DFT results

* Ag2AlBSe4 [I-4], (100) surface, 5.8 Å slab: mBEEF CBM depth below vacuum 4.48 eV
* Cu2SnS3 (dicopper tin trisulfide) [Imm2], (010) surface, 17.1 Å slab: r2SCAN+SOC CBM depth below vacuum 4.82 eV
* HgZn2S3 (mercury zinc sulfide) [P2_1], (110) surface, 11.4 Å slab: LDA CBM depth below vacuum 4.51 eV
* Ag2CdSiSSe3 [Cm], (010) surface, 4.1 Å slab: PBEsol CBM depth below vacuum 3.51 eV
* InTe (indium monotelluride), 2D form: r²SCAN CBM depth below vacuum 3.86 eV
* BaSrNCl [R3m], (11-20) surface, 7.9 Å slab: HSE12s CBM depth below vacuum 1.15 eV
* GaP (gallium(III) phosphide) [P4_2/mnm], (001) surface, 3.8 Å slab: PBEsol+D3 CBM depth below vacuum 3.62 eV; vs measured: GaP (F-43m): electron affinity = 3.8 eV
* Sr2ScBiO6 [R-3], (11-20) surface, 11.6 Å film: SCAN+rVV10 CBM depth below vacuum 4.45 eV
* YFeF6 (yttrium iron fluoride), Co_Fe in a sheet, Co doping level: 25%: r2SCAN+rVV10 CBM depth below vacuum 7.29 eV
* chalcopyrite BeGeAs2, (110) surface, 11.4 Å slab: r²SCAN CBM depth below vacuum 4.71 eV
* KGeF3, slab cut parallel to the (100) plane, ≈14-Å-thick layer, indices in the ordered crystal's lattice basis: PBEsol CBM depth below vacuum 1.79 eV
* CdSnO3 (cadmium metastannate) [R3c], (11-20) surface, 5.5 Å slab: HISS+SOC CBM depth below vacuum 4.41 eV
* CsAuTe2Se [C2/c], (110) surface, 11.6 Å slab: LDA CBM depth below vacuum 3.74 eV
* Sn3As2S6 [P-3], (10-11) surface, 4.4 Å slab: PBEsol CBM depth below vacuum 4.06 eV
* RbBeF3 [P212121], (001) surface, 18.8 Å film: SCAN+rVV10 CBM depth below vacuum 0.51 eV
* BiIn3Se6 [P21/m], (010) surface, 4.1 Å film: HSE12 CBM depth below vacuum 3.85 eV